1. Ti3Ni3Si2Ge (space group P-6), at the lattice parameters of Ti3Pd3Si2Ge: MGGAC density of states within about 0.2 eV of the Fermi level 0.615 states/eV per atom
2. Sb (space group Im-3m), at 1 GPa: PBEsol density of states within about 0.2 eV of the Fermi level 0.596 states/eV per atom, mean Fermi velocity 14.73 10⁵ m/s
3. Ti2V2C3 (space group R3m), -1% equibiaxial strain in (0001): rev-vdW-DF2 density of states within about 0.2 eV of the Fermi level 0.490 states/eV per atom
4. Ru7PtNi2 (space group P3m1): optB86b-vdW density of states within about 0.2 eV of the Fermi level 1.081 states/eV per atom
5. YPdAl5 (space group P4/mmm), -0.5% [100] uniaxial strain: HSE06 density of states within about 0.2 eV of the Fermi level 0.268 states/eV per atom, energy relative to the unstrained cell 0.278 meV/atom, uniaxial stress, positive in tension -1.005 GPa
6. NbTaInC (space group P-3m1), at the lattice parameters of NbVInC: r2SCAN density of states within about 0.2 eV of the Fermi level 0.376 states/eV per atom, shear modulus (Hill average) 129.1 GPa, Young's modulus (Hill average) 329.3 GPa, elastic constant C11 386.4 GPa, elastic constant C12 131.9 GPa, elastic constant C13 194.8 GPa
7. VPtSe3Te (space group Pm): TASK density of states within about 0.2 eV of the Fermi level 0.101 states/eV per atom, spin polarisation near the Fermi level 34.71 %, largest spin moment on one atom 1.693 μB
8. MoRu2Al6 (space group Fmmm): rVV10 density of states within about 0.2 eV of the Fermi level 0.714 states/eV per atom
9. Ru2AgNiAl4 (space group P4mm): r2SCAN density of states within about 0.2 eV of the Fermi level 0.439 states/eV per atom
10. MgScS2 (space group R-3m): HSE06 density of states within about 0.2 eV of the Fermi level 0.333 states/eV per atom, mean Fermi velocity 5.756 10⁵ m/s, shear modulus (Hill average) 59.01 GPa, Young's modulus (Hill average) 145.8 GPa, elastic constant C11 169.2 GPa, elastic constant C12 49.84 GPa
11. UPdAs2 (space group P4/nmm): HSE06 density of states within about 0.2 eV of the Fermi level 0.381 states/eV per atom, spin polarisation near the Fermi level 41.52 %, largest spin moment on one atom 1.918 μB; vs expt.: ordered moment 1.69 μB (for U, 8.7 K, neutron diffraction)
12. TaCoNiTi (space group F-43m): v2-sregTM density of states within about 0.2 eV of the Fermi level 0.986 states/eV per atom, mean Fermi velocity 2.710 10⁵ m/s, spin polarisation near the Fermi level 31.30 %, largest spin moment on one atom 1.281 μB